B3N2P [R32, No. 155] by GFN1-xTB (tight binding) → directionally averaged hole effective mass (harmonic mean) 2.234 m₀, arithmetic mean of the Voigt and Reuss shear moduli 39.07 GPa, Young's modulus (Voigt–Reuss–Hill average) 96.94 GPa, second-order elastic constant C11 361.9 GPa, second-order elastic constant C12 64.31 GPa
MgCdZn2S4 [R3m, No. 160] by DFT-PBEsol → E_form -0.91 eV/atom
Tl2TeCl2Br4 [I4/m, No. 87] by rMGGAC → directionally averaged hole effective mass (harmonic mean) 2.787 m₀
BaAl2PtSi [I4mm, No. 107], on the lattice of BaMg2PtSi by r2SCAN+rVV10 → electronic density of states near the Fermi level (within about 0.2 eV) 0.437 states/eV per atom
In2Al3N5 [I-4m2] by DFT (LDA) → calculated E_g (direct) 1.591 eV
Al2O3 [R3m, No. 160] by DFT (r2SCAN) → cell length a 3.002 Å, cell length c 17.32 Å, density ρ 3.756 g cm⁻³, ⟨d_NN⟩ 1.863 Å; vs observed: Al2O3 (trigonal, R-3c): density = 3.9 g/cm³
Sr3Al2O6 [I4/mmm, No. 139] by DFT-PBEsol → lowest zone-centre optic mode frequency (negative when imaginary) 98.66 cm^-1, average ε_∞ 3.728, lattice thermal conductivity at 300 K, averaged over x, y and z 8.232 W m⁻¹ K⁻¹, lattice thermal conductivity perpendicular to the c axis at 300 K 9.381 W m⁻¹ K⁻¹, c-axis κ_lat at 300 K 5.934 W m⁻¹ K⁻¹, mean phonon thermal conductivity κ_ph at 300 K, excluding phonon-isotope scattering 8.257 W m⁻¹ K⁻¹
GaAl3As3Sb [Cm, No. 8], -1.5% biaxial strain in the (100) plane by DFT (r2SCAN) → calculated bandgap energy 1.09 eV
CdPbAs2 [P-4m2, No. 115] by DFT-PBEsol → atomic volume 29.5 Å³ per atom
ScFClI [R3m, No. 160] by HSE06+D3(BJ) → calculated bandgap energy 2.60 eV
InAl2NAs2 [I-4m2, No. 119], +1% biaxial strain in the (001) plane by hybrid DFT (HSE06) → calculated bandgap energy 0.47 eV
ZrRu3B [Pm-3m, No. 221] by DFT (r2SCAN) → bulk resistivity at room temperature 10.3 μΩ cm
TiTe2Se [P21/m, No. 11] by vdW-DF3-opt2 (remark: doubtful: it includes the strain energy of another functional's geometry) → E_form -0.64 eV/atom
Zr2Co [I4/mmm, No. 139] by hybrid DFT (HSE06) → transverse acoustic velocity v_T in polycrystalline form 3.031 km/s, Debye temperature from elastic constants 375.3 K; vs observed: Zr2Co (I4/mcm): Debye temperature = 260 K (polycrystal, calorimetric, T^3 term of low-temperature specific heat at 9 T); Zr2Co (tetragonal CuAl2-type, I4/mcm): transverse speed of sound = 1.736 km/s (300 K, ultrasonic sound velocity)
Sr4TeSe3 [R-3m, No. 166] by optPBE-vdW → lowest zone-centre optic mode frequency (negative when imaginary) 55.70 cm^-1
TiIrAl4 [Cmmm, No. 65] by hybrid DFT (HSE06) → E_form -0.43 eV/atom